Calculated properties

monoclinic Al6P5As in Pm, neutral vacant aluminum site (site 2 of 6), 24-atom simulation cell
functional: PBE0
remark: doubtful: the moment doesn't fit the electron count, so bands are partly filled on this k-mesh
calculated widest gap near the Fermi level: 1.262 eV
calculated gap between filled and empty levels: 0.000 eV
net spin moment of the cell: 0.750 μB
largest spin moment on one atom: 0.250 μB

α-copper indium diselenide, cadmium-for-indium substitution, sublattice concentration 1/8
functional: PET-MAD-S 1.6 (machine-learned potential)
substitution energy: 0.19 eV

monoclinic ordered Zr0.5Ti0.5O2 in P2_1, vanadium-for-titanium substitution, sublattice concentration 1/4
functional: DFT-PBE
lattice constant a: 5.017 Å
lattice constant b: 5.086 Å
lattice constant c: 5.201 Å
mean distance from the doped site to its 7 nearest neighbours: 2.056 Å
change in volume per atom: -0.601 %

rhombohedral ordered Mg0.25Cd0.25Zn0.5S in R3m, indium-for-zinc substitution (site 1 of 2), sublattice concentration 1/8
functional: DFT-PBEsol
lattice constant a: 3.963 Å
lattice constant c: 38.79 Å
mean distance from the doped site to its 4 nearest neighbours: 2.567 Å
change in volume per atom: 2.749 %

rhombohedral ordered YSc0.5In0.5N2 in R3m, neutral indium self-interstitial, 32-atom supercell, referenced to the pure elements
functional: DFT-PBEsol
formation energy: 8.61 eV

Ge2SiC in P-4m2, neutral C-on-Si antisite, 32-atom cell
functional: GFN1-xTB (tight binding)
density of states within about 0.4 eV of the Fermi level: 0.095 states/eV per atom

rhombohedral ordered Mg0.2Zn0.8S(11-20) in R3m, d_slab = 7.6 Å
functional: PBEsol+D3(BJ)
calculated smallest direct gap: 3.013 eV

tetragonal niobium tetratelluride in P4/mcc
functional: DFT-PBE
formation energy: -0.32 eV per atom

ZrSnSe4, neutral vacant tin site in a sheet, 36-atom simulation cell
functional: DFT-PBE
height between the outermost atoms: 4.129 Å
mean outward shift of the defect site's first shell of neighbours: 0.197 Å
largest shift of a host atom: 0.959 Å

orthorhombic Ti2HfCN2 in Imm2, neutral vacant hafnium site, 30-atom simulation cell
functional: DFT-PBEsol
density of states within about 0.4 eV of the Fermi level: 0.271 states/eV per atom

cubic potassium hexafluorosilicate(110) in Fm-3m, d_slab = 11.4 Å
functional: HSEsol
calculated band gap: 8.97 eV
expt.: bulk K2SiF6 (Fm-3m): optical gap = 9.6 eV (powder, 7.3 K, exciton peak in synchrotron VUV luminescence excitation spectrum)

monoclinic ordered Hf0.5Ti0.5O2 in Pc
functional: DFT-PBEsol
volume: 11.4 Å³ per atom